## YRu3Si2 (space group P6/mmm, no. 191), (0001) in-plane biaxial strain of -1%
DFT (PBEsol) results
lattice parameter a: 5.436 Å
lattice parameter c: 3.651 Å
mass density: 7.968 g cm⁻³
mean distance to the closest neighbouring atom: 2.529 Å
minimum distance from Si to its nearest neighbors: 2.407 Å
longest Si bond length in the first coordination shell: 2.407 Å

## NbPO5 (space group Cc, no. 9), keeping the NbSbO5 lattice
optB88-vdW results
effective mass of electrons: 0.76 mₑ

## Zr4Al3C6 (space group P63/mmc, no. 194)
DFT-LDA results
N(E) within ~0.4 eV of E_F: 0.096 states/eV per atom

## BaPbZr2O6 (space group Amm2, no. 38), pressurized to 9 GPa
DFT (PBEsol) results
volume per atom: 13.8 Å^3/atom

## TlGeN2 (space group P63/mmc), at 6 GPa
DFT (PBEsol) results
volume per atom: 15.0 Å^3/atom

## cubic BaTiO3 (space group Pm-3m, no. 221), shear strain of +1.8% between the [110] and [001] directions
rigid-ion Morse (force field) results
E_strained − E_unstrained: 1.692 meV atom⁻¹
τ: 2.349 GPa

## ordered Hf0.25Ti0.75O2 (space group Cmmm, no. 65), (100) in-plane biaxial strain of -3%
r2SCAN meta-GGA results
effective mass of electrons: 0.79 mₑ

## SnSSe, isolated sheet
DFT (PBEsol) results
direction-averaged hole mass m_h (harmonic mean): 0.381 mₑ

## CaAl2C2 (space group P2/m, no. 10)
r2SCAN meta-GGA results
ΔH_f: 0.05 eV atom⁻¹

## YbMn2SbBi (space group P3m1), -0.8% uniaxial strain along [0001]
DFT (PBEsol) results
remark: 4f moments left out
total magnetic moment per atom: 0.00 μB/atom

## CeHf3Si4 (space group Pm), +0.5% uniaxial strain along [100]
r2SCAN meta-GGA results
lattice parameter a: 5.392 Å
length of lattice vector b: 3.802 Å
lattice parameter c: 7.182 Å
mass density: 8.887 g cm⁻³
mean distance to the closest neighbouring atom: 2.614 Å
minimum distance from Ce to its nearest neighbors: 2.837 Å

## ordered Ba0.5Ca0.5TiO3 (space group Fm-3m, no. 225), (001) in-plane biaxial strain of +1.2%
DFT (PBEsol) results
mass density: 5.006 g cm⁻³
mean distance to the closest neighbouring atom: 2.127 Å
minimum distance from Ba to its nearest neighbors: 2.778 Å
longest Ba bond length in the first coordination shell: 2.805 Å
out-of-plane strain ε_⊥ for the (001) orientation: -0.739 %

## SnPbSi2O8 (space group Imm2, no. 44), pressurized to 5 GPa
SCAN results
effective mass of electrons: 0.26 mₑ

## PtTeSe (space group P3m1, no. 156)
PBE+D3(BJ) results
N(E) within ~0.2 eV of E_F: 0.343 states/eV per atom
average v_F: 5.439 10⁵ m/s

## ordered Cd0.25Hg0.75Se (space group P-43m, no. 215), (001) in-plane biaxial strain of -0.5%
DFT-LDA results
wavenumber of the lowest-lying optical phonon at the Brillouin zone centre (negative if imaginary): 17.30 cm⁻¹

## ordered In0.4Al0.6P0.2As0.8 (space group Cm, no. 8)
PBE+D3(BJ) results
theoretical bandgap energy: 0.97 eV

## L12 VPt3
DFT (PBEsol) results
N(E) within ~0.2 eV of E_F: 1.070 states/eV per atom
average v_F: 2.665 10⁵ m/s
spin polarisation of the electronic states near the Fermi level: 73.10 %
highest spin magnetic moment among all atomic sites: 1.377 Bohr magnetons
Drude plasma energy ħω_p averaged over directions: 4.550 eV
directionally averaged resistivity–mean free path product: 8.578 10⁻¹⁶ Ω m²
measured: VPt3 (phase not stated): ordered moment = 1 μB (for V, 1.7 K, atomically ordered)

## 2H-WSe2, pressurized to 6 GPa
GW (G0W0@LDA) results
remark: doubtful
theoretical bandgap energy: 1.00 eV
measured: WSe2 (P63/mmc) at ambient pressure: band gap = 1.35 eV (295 K, optical absorption and photoresponse)

## ZrPdS4 (space group P2/m, no. 10), (100) in-plane biaxial strain of +1.2%
rVV10 results
volume per atom: 21.2 Å^3/atom

## Cu2ZnSnS4 (space group I-42m), +2.4% biaxial strain in the (100) plane
DFT (PBE) results
remark: doubtful
mean biaxial stress (tension positive): 1.767 GPa

## Cr3ZnInO8 (space group P63mc, no. 186)
PBE+U results
highest spin magnetic moment among all atomic sites: 2.610 Bohr magnetons

## Mn3CoSi4 (space group R3)
DFT (PBE) results
volume per atom: 11.3 Å^3/atom

## Sb2SSeTe (space group R3m), -2.25% biaxial strain in the (0001) plane
PBE+D3(BJ) results
E_strained − E_unstrained: 8.300 meV atom⁻¹
mean biaxial stress (tension positive): -2.226 GPa

## monoclinic Gd2O3 (space group C2/m), -2.4% biaxial strain in the (001) plane
r2SCAN meta-GGA results
highest spin magnetic moment among all atomic sites: 6.752 Bohr magnetons